Computed values

formula, space group, case, method, remark, theoretical band gap [eV], experimental value
Ga2Al3As4Sb, R3m, +3.6% biaxial strain in the (10-10) plane, AM05, -, 0.00, -
PrFe2Ge2, I4/mmm, +3.38% shear strain between [100] and [001], GGA-PBEsol, -, 0.00, -
In2GaAlS6, Cm, -, GGA-PBEsol, -, 1.01, -
LaBO3, Pnma, -, HSE06 hybrid DFT, -, 6.78, -
Cs2AgGaCl6, P-3m1, -, HSE06@PBE, -, 3.84, -
SnSi2O6, C222, +1.5% biaxial strain in the (001) plane, HSE06@PBE, -, 5.17, -
Ti3CN2, P-3m1, +0.8% biaxial strain in the (0001) plane, GGA-PBEsol, -, 0.00, -
chalcopyrite magnesium silicon diphosphide, I-42d, -, GGA-PBE, -, 1.27, "band gap = 2.34 eV (chalcopyrite, UV-vis-NIR transmittance)"
TiAsCl, P3m1, -0.5% biaxial strain in the (0001) plane, DFT-LDA, -, 0.39, -
hafnium(IV) silicate, Cmmm, on the lattice of TiSiO4, HSE06 hybrid DFT, -, 3.35, unstrained HfSiO4 (amorphous): band gap = 6.0 eV
Ti4GaC2Bi, P-6m2, +0.75% uniaxial strain along [0001], RPBE, -, 0.00, -
LuInGa2O6, R3, -, r2SCAN meta-GGA, -, 3.08, -
Ge4S5Se3, P3m1, -, DFT-LDA, -, 0.00, -
Al2TaNbO8, Pnc2, +0.75% biaxial strain in the (100) plane, HSE06@PBE, -, 4.93, -
Hf2ZrSSe5, P3m1, "+1.5% biaxial strain in the (0001) plane, other dimensions held", HSE06@PBE, -, 1.23, -
KYInTaO6, P4mm, -, DFT-LDA, -, 2.01, -
Na2F3, R-3c, -, HSEsol, -, 0.00, -
3R-tungsten(IV) sulfide, R3m, -, HSE06@PBE, -, 1.50, optical gap = 2.07 eV (3R)
Sc2Se2Te, R3m, -, DFT-LDA, -, 0.00, -
Y2TaNbO8, P2, "+3% uniaxial strain along [010], other dimensions held", GGA-PBE, -, 3.63, -
Sc2Sb2Se3Te3, Cm, at 4.5 GPa, HSE03, "doubtful: the step to a band edge, which was taken from another method's bands, may not hold here", 0.55, -
zinc monoxide, F-43m, -, GW (G0W0@PBEsol), -, 1.97, band gap = 3.27 eV (zinc blende)
PbGe3, P3m1, -, revPBE+D3(BJ), -, 0.00, -
Sn2Si3CGe4, R3m, at 6 GPa, vdW-DF, -, 0.00, -